DFT results

Within r2SCAN+rVV10, SbTeI in Pnma is found to have a formation energy of -0.26 eV per atom. In the lab, SbTeI (C2/m) shows a formation enthalpy of -55.9 kJ/mol (at 298 K, by electromotive force measurements).
NaSiC2 in P-3m1 was studied in the Wannier-Mott model (on r2SCAN's masses and permittivity) (remark: by the Wannier-Mott model), where its calculated binding energy of the exciton that the optical gap counts equals 0.07 eV.
Within GGA-PBE, SrLaTl2 in Fm-3m is found to have a formation energy of -0.40 eV per atom.
Within r2SCAN+rVV10, RbGeIBr2 in Amm2 is found to have a formation energy of -1.06 eV per atom.
NbOBr2 (niobium oxydibromide) in C2 was studied in r2SCAN, averaged at 300 K, where its mean hole mass equals 8.25 mₑ.
Within r²SCAN, PaNi2 in Fd-3m is found to have a volume of 14.7 Å³ per atom.
Within r2SCAN+rVV10, Sc3GaBr3 in Pm-3m is found to have a magnetic moment of 0.00 μB per atom.
Within r²SCAN, TaPdSi in Pnma is found to have a volume of 14.9 Å³ per atom.